Formula  Space group  Case  Method  Remark  Calculated E$_{g}$ [eV]  expt.
Be$_{2}$AlSi$_{2}$O$_{7}$F  P312  -  DD-r2SCANH  -  10.56  -
InPS$_{4}$  I$\bar{4}$  -  HSE06 hybrid DFT  -  3.50  band gap = 3.44 eV
SrAg$_{2}$SiS$_{4}$  I$\bar{4}$2m  -  an optimally tuned hybrid with spin-orbit coupling  -  2.25  band gap = 2.08 eV (tetragonal Ag2BaGeS4 type, powder, diffuse reflectance)
LiAlSiS4  I222  -  HSEsol  -  4.60  -
RbLiHfF$_{6}$  F$\bar{4}$3m  -  HSE06 hybrid DFT  -  9.88  -
HfP$_{2}$S$_{2}$  P$\bar{3}$m1  -  HSE06 hybrid DFT  -  0.22  -
LiAg$_{3}$Bi$_{2}$O$_{6}$  P6$_{3}$22  -  DD-r2SCANH with spin-orbit coupling  -  2.43  -
Ra$_{2}$MgMoO$_{6}$  R$\bar{3}$m  -  r2SCAN+rVV10  -  2.70  -
Rb$_{2}$AuBi  Cmcm  -  HSE06 hybrid DFT  -  1.28  -
Ba2SnWO6  R3  -  r2SCANh  -  2.60  -
AgFe$_{3}$CrSe$_{5}$  Cm  -  r2SCAN meta-GGA  -  0.43  -
AgCoS$_{2}$  P6$_{3}$/mmc  -  r2SCAN+rVV10  -  0.57  -
SrHgO2  R-3m  -  r2SCAN+rVV10  -  2.84  -
LiNO₂  Imm2  -  HSE06 hybrid DFT  -  4.18  -
CuFe3O6  R3  -  HSE06 hybrid DFT  -  1.83  -
Na$_{4}$TiS$_{4}$  I$\bar{4}$2m  -  r2SCANh  -  3.46  -
Zr$_{2}$BS  P6$_{3}$/mmc  no spin  r2SCAN meta-GGA  -  0.00  -
WCl$_{3}$  R$\bar{3}$c  -  r2SCAN+U+rVV10  -  3.02  -
TaOs2B  C2/m  no spin  r2SCAN meta-GGA  -  0.00  -
(Se$_{5}$S$_{3}$)(Br$_{2}$)$_{2}$  Cm  -  HSE06 hybrid DFT  -  2.56  -
Rb2NdScSe4  R-3m  -  HSE06 hybrid DFT  4f levels left out  2.39  -
anti-K2NiF4-type Ca$_{4}$As$_{2}$O  -  -  r2SCAN meta-GGA  -  1.58  -
KZnP  P6$_{3}$/mmc  -  DD-RSH-CAM with spin-orbit coupling  -  1.94  -
BaP$_{2}$N$_{4}$  Ima2  -  HSE06 hybrid DFT  -  4.38  -